Computed values

| compound | symmetry | case | functional | remark | magnetic moment [μB per atom] | measured |
|---|---|---|---|---|---|---|
| vanadium(IV) telluride | - | atomically thin sheet | RPBE | - | 0.2 | - |
| Fe2Ni3 | R-3m | +1.5% biaxial strain in the (0001) plane, other dimensions held | DFT (PBEsol) | - | 1.4 | unstrained Fe0.4Ni0.6 (alloy, Fm-3m): saturation moment per atom 1.5 μB (magnetisation) |
| MnP-type FeP | Pnma | +1.5% shear strain between [100] and [001] | DFT (PBEsol) | - | 0.0 | - |
| ErNbC2 | No. 166 | - | DFT (PBEsol) | - | 0.7 | - |
| CoFe | No. 166 | - | DFT (PBEsol) | - | 2.0 | CoFe (ordered CsCl type, Pm-3m): saturation moment per atom 2.5 μB (298 K, atomically ordered, approximate value) |
| La2CoGeO6 | P4/mmm | - | PW91+U | - | 0.3 | - |
| cobalt ferrite | No. 227 | -3% biaxial strain in the (001) plane, other dimensions held | DFT (PBEsol) | - | 0.7 | unstrained CoFe2O4 (spinel, Fd-3m): saturation moment per atom 0.529 μB (0 K) |
| WVO4 | P21/c | - | LAK | - | 0.5 | - |
| EuIn2Si2 | No. 99 | - | DFT (PBEsol) | - | 1.4 | - |
| VNbS4 | - | atomically thin sheet | DFT (PBE) | - | 0.3 | - |
| MnFeGe2 | No. 4 | -0.8% uniaxial strain along [100] | r2SCAN meta-GGA | - | 1.1 | - |
| zinc-blende manganese monoselenide | - | - | RPBE | not the ground state | 2.5 | - |